Computed values

| Crystal | Space group | Case | lab value | Method | Remark | Result |
|---|---|---|---|---|---|---|
| Sc2ZnPb | P4/mmm | +3% uniaxial strain along [100] | - | TPSS | - | calculated band-gap energy 0.00 eV |
| magnesium silicide (Mg2Si) | Fm-3m | - | volume 21.34 Å³/atom (diffraction) | SevenNet-0 (machine-learned potential) | - | cell volume per atom 21.5 A^3/atom |
| 14H-silicon carbide | - | uniaxial strain ε = +1.6% along [1-100] | unstrained SiC (6H, P63mc): band gap 2.9 eV (300 K, indirect) | GGA-PBEsol | - | calculated band-gap energy 1.58 eV |
| CdGeNAs | P3m1 | at a pressure of 3 GPa | - | GGA-PBE | - | unit-cell parameter a 3.751 Å; c lattice constant 6.339 Å; calculated density 5.890 g cm⁻³; average nearest-neighbour interatomic distance 2.096 Å; shortest Cd nearest-neighbour distance 2.258 Å; distance from cadmium to the furthest atom in its first coordination sphere 2.258 Å |
| diamond cubic silicon | - | - | shear modulus 67 GPa (diamond, 298 K, in the (111) plane), Young's modulus 160 GPa (roughly), C11 165.8 GPa (cubic, 298 K), C12 65.23 GPa (diamond cubic, single crystal), C44 80 GPa (single crystal, 300 K), Poisson's ratio 0.28 (diamond cubic, 300 K, (100) orientation) | MACE-MPA-0 (machine-learned potential) | - | Hill-averaged shear modulus GH 49.17 GPa; isotropic Young's modulus in the Voigt–Reuss–Hill (VRH) scheme 124.0 GPa; C11 127.3 GPa; C12 65.86 GPa; C44 67.37 GPa; Poisson's ratio (Voigt–Reuss–Hill average) 0.261 |
| Fe2CoNi5 | Pmmm | -2.4% biaxial strain parallel to (100) | - | GGA-PBEsol | - | near-Fermi-level density of states (DOS, window half-width ≈ 0.2 eV) 0.669 states/eV per atom; spin polarisation of the electronic states near the Fermi level -55.25 %; maximum local spin moment 2.728 Bohr magnetons; strain energy per atom 12.48 meV per atom; mean in-plane stress σ∥ (positive = tensile) -8.279 GPa |
| Mn3Ag2Cu5 | P4/mmm | +1.6% biaxial strain parallel to (001), zero out-of-plane strain | - | GGA-PBEsol | - | calculated band-gap energy 0.00 eV |
| InBSb2 | P-4m2 | - | - | PET-OMAD-S (machine-learned potential) | without LO-TO splitting | highest phonon wavenumber at q = 0 (without LO–TO splitting) 490 cm-1 |
| AgGaSeTe | Cm | -2.4% uniaxial strain along [001] | - | WC | - | near-Fermi-level density of states (DOS, window half-width ≈ 0.2 eV) 0.393 states/eV per atom; ⟨vF⟩ 6.391 10⁵ m/s |
| Au2Sb | P4/nmm | - | - | GGA-PBEsol | - | enthalpy of formation 0.01 eV atom⁻¹ |
| La4CdOS6 | P63mc | - | - | r²SCAN | - | bulk elastic modulus 74 GPa |
| NaFeTi2F11 | C2/m | - | - | PBE+U | - | net spin moment 0.27 μB/atom |
| Pb7S5Te2 | C2/m | uniaxial strain ∥ [010]: +1.5%, transverse dimensions constant | - | GGA-PBEsol | - | average nearest-neighbour interatomic distance 2.969 Å; shortest S nearest-neighbour distance 2.910 Å; distance from sulfur to the furthest atom in its first coordination sphere 3.074 Å |
| arsenic selenide (As2Se3) | - | 2D sheet, εyy = +2.4%, other strain components zero, y in-plane and ⊥ shortest lattice vector | - | PBE0@PBE | - | conduction band minimum below the vacuum level 4.12 eV |
| SbTaAs2F2 | P-6m2 | - | - | PBE+D3(BJ) | - | calculated band-gap energy 0.00 eV |
| Sc3InN4 | P4/mmm | uniaxial strain ε = +2% along [100] | - | GGA-PBEsol | - | cell volume per atom 11.7 A^3/atom |